Computed values

## 3R-TaS2 [R3m], -3% uniaxial strain along [0001]
r2SCAN+D3(BJ) results
lattice constant a: 3.323 Å
lattice constant c: 17.76 Å
density: 7.189 g/cm³
mean distance to the nearest neighbour: 2.463 Å
shortest distance from Ta to its first shell of neighbours: 2.462 Å
longest distance from Ta to its first shell of neighbours: 2.465 Å
experimental value: unstrained TaS2 (3-layer polytype, R3m): a = 3.32, c = 17.94 Å (powder X-ray diffraction); unstrained TaS2 (hexagonal, P63/mmc): density 6.86 g/cm³

## Ag1 As2 Au1 O4 [Pm]
DFT (PBEsol) results
remark: doubtful: the cell and its end members may not have kept one structure
energy of mixing from AuAsO2 and AgAsO2 in the P21/m structure: -2.926 meV/atom